Calculations on NbSn$_{2}$SSe$_{5}$ (P3m1) with HSE06+D3(BJ) yield a DOS within ~0.2 eV of E$_{F}$ of 0.205 states/eV per atom.

Calculations on NaC$_{9}$H$_{7}$O$_{7}$ (P$\bar{1}$) (ε_[001] = -1.5%, uniaxial) with DD-r²SCANH yield a calculated band gap of 6.19 eV.

Calculations on Mg$_{3}$La$_{4}$Ag (P4/mmm) with SCAN (remark: doubtful: it includes the strain energy of another functional's geometry) yield a formation enthalpy of -0.18 eV per atom.

With PBEsol, we obtain for TiAg (Imma) an atomic volume of 16.5 Å3/atom. In the lab, TiAg (P4/mmm) shows a volume of 17.17 Å³/atom (diffraction).

Calculations on VFe$_{2}$Al (Fm$\bar{3}$m) (ε$_{biax}$ = +1% in the (001) plane) with SCAN yield a strain-induced change in total energy of 3.984 meV per atom and a direction-averaged in-plane stress σ$_{ip}$ (positive for tension) of 5.694 GPa.

With r2SCAN, we obtain for KBiHf$_{2}$O$_{6}$ (R3) a harmonic average of the effective mass of holes over crystal directions of 3.204 m0 and an optical transition energy (median) of 7.491 eV.

With optPBE-vdW, we obtain for weberite-type La$_{3}$NbO$_{7}$ (Pnma) (ε$_{biax}$ = -1.2% in the (100) plane) (remark: doubtful) an average electron effective mass of 1.62 m0.

Calculations on Ti$_{4}$BC (Imma) (under 4 GPa) with r2SCAN yield a lattice parameter a of 6.080 angstrom, a lattice parameter b of 6.172 angstrom, a c-axis length of 8.684 angstrom, a crystal density of 4.368 g/cc, a mean distance to the closest neighbouring atom of 2.115 angstrom and a smallest first-neighbour distance of titanium of 2.107 angstrom.

Calculations on MgAl2Se4 (Aem2) with MACE-MPA-0 (machine-learned potential) yield a formation enthalpy of -0.98 eV per atom.

With rev-vdW-DF2, we obtain for hexagonal tantalum diboride an elastic stiffness coefficient c$_{13}$ of 205.8 GPa, an elastic stiffness coefficient c$_{33}$ of 446.0 GPa, an elastic stiffness coefficient c$_{44}$ of 214.9 GPa, a ν$_{H}$ of 0.234, a polycrystalline longitudinal sound velocity of 6.798 km s⁻¹ and a shear sound speed (polycrystalline) of 4.008 km s⁻¹.

Calculations on MgZn$_{6}$Se$_{5}$Te$_{2}$ (R3m) with PET-OMAD-S (machine-learned potential) yield a lowest ω$_{opt}$(Γ) (< 0 if imaginary) of 23.64 1/cm.

With PBEsol, we obtain for Nb3WCo8Al4 (Pm-3m) a calculated band gap of 0.00 eV.

With rSCAN, we obtain for PbScAuSe$_{3}$ (P2$_{1}$/m) (remark: doubtful: it includes the strain energy of another functional's geometry) a formation enthalpy of -0.98 eV per atom.

Calculations on LaZrP$_{2}$ (R$\bar{3}$m) with PET-OMat-S (machine-learned potential) (remark: without LO-TO splitting) yield a highest optical phonon frequency at Γ of 322 1/cm.

With HSE06, we obtain for Mg$_{4}$HgPbSe$_{4}$Te$_{2}$ (Cm) (ε$_{biax}$ = -1.5% in the (010) plane) a calculated E$_{g}$^dir of 2.112 eV, a strain-induced change in total energy of 1.734 meV per atom and a direction-averaged in-plane stress σ$_{ip}$ (positive for tension) of -0.595 GPa.

Calculations on Fe$_{2}$Pt$_{3}$Ni$_{2}$ (Cm) (ε$_{biax}$ = -2% in the (010) plane) with rMS-RPBEl yield a DOS within ~0.2 eV of E$_{F}$ of 0.836 states/eV per atom, an electron spin polarization in an energy window around E$_{F}$ of -47.71 % and a largest atomic spin magnetic moment of 3.031 μ_B.

With PBEsol+SOC, we obtain for MnCo$_{2}$Zn (Fm$\bar{3}$m) a DOS within ~0.2 eV of E$_{F}$ of 1.190 states/eV per atom, a largest atomic spin magnetic moment of 2.557 μ_B and a maximum absolute local orbital moment of 0.021 μ_B.

Calculations on GeC (P3m1) (at 4 GPa) with LDA yield an average electron effective mass of 0.48 m0.

With LDA, we obtain for ordered Cs$_{0.5}$Rb$_{0.5}$BrF$_{2}$ (R$\bar{3}$m) (remark: doubtful: it relaxed to a cell whose proportions differ from the given one's by over 8%) a θ$_{D}$ from the mean sound velocity of 225.5 K.

Calculations on C$_{6}$H$_{8}$O$_{2}$ (C2/c) (under 8 GPa) with TASK yield a calculated E$_{g}$^dir of 2.900 eV.

With HSE06+D3, we obtain for bcc argon (Im$\bar{3}$m) (remark: doubtful: two programs disagree under rVV10) a mean distance to the closest neighbouring atom of 3.830 angstrom, a lattice parameter a of 4.422 angstrom and a smallest separation between any argon atom and another atom of 3.830 angstrom.

With TPSS, we obtain for D022 vanadium trialuminide (I4/mmm) (ε$_{biax}$ = -1% in the (110) plane) a calculated band gap of 0.00 eV.

Calculations on YLuSn (P4/nmm) with PET-OMAD-S (machine-learned potential) (remark: without LO-TO splitting) yield a highest optical phonon frequency at Γ of 146 1/cm.

With PET-OMat-S (machine-learned potential), we obtain for Zn$_{4}$GeTeSe$_{4}$ (I4/m) an atomic volume of 21.0 Å3/atom.

With MACE-MPA-0 (machine-learned potential), we obtain for La$_{2}$Sc$_{4}$Sb$_{2}$S (Cm) a formation enthalpy of -0.87 eV per atom.

With r2SCAN, we obtain for W$_{2}$CoAg$_{4}$Cu (P4/mmm) a crystal density of 12.43 g/cc, a mean distance to the closest neighbouring atom of 2.590 angstrom, a lattice parameter a of 3.662 angstrom, a c-axis length of 9.183 angstrom and an average distance from the Ag site to its 12 nearest neighbors of 2.821 angstrom.

Calculations on PtSSe (P3m1) (uniaxial strain ∥ [11$\bar{2}$0]: +1%, transverse dimensions constant) with r²SCAN+D3(BJ) yield a strain-induced change in total energy of 1.131 meV per atom and an applied uniaxial stress (σ > 0 for tension) of 1.898 GPa.

Calculations on CuAgGa$_{2}$Se$_{4}$ (Aem2) with PBEsol+D3(BJ) yield a calculated band gap of 0.00 eV.

With mTASK, we obtain for ordered MgTe$_{0.2}$Se$_{0.8}$ (Immm) (under biaxial strain of +2% in the (100) plane, other dimensions fixed) an average electron effective mass of 0.35 m0.

With PET-MAD-S 1.6 (machine-learned potential), we obtain for CuAsN2 (Fdd2) (I-4 order) an atomic volume of 11.0 Å3/atom.

With PBEsol, we obtain for ZrRuCoMg (F$\bar{4}$3m) a crystal density of 7.635 g/cc, a mean distance to the closest neighbouring atom of 2.690 angstrom, a lattice parameter a of 6.212 angstrom and an average distance from the Mg site to its 8 nearest neighbors of 2.690 angstrom.

Calculations on YTaPb (P4/nmm) with r2SCAN yield a crystal density of 10.83 g/cc, a mean distance to the closest neighbouring atom of 3.020 angstrom, a lattice parameter a of 4.238 angstrom, a c-axis length of 8.140 angstrom and an average distance from the Pb site to its 9 nearest neighbors of 3.056 angstrom.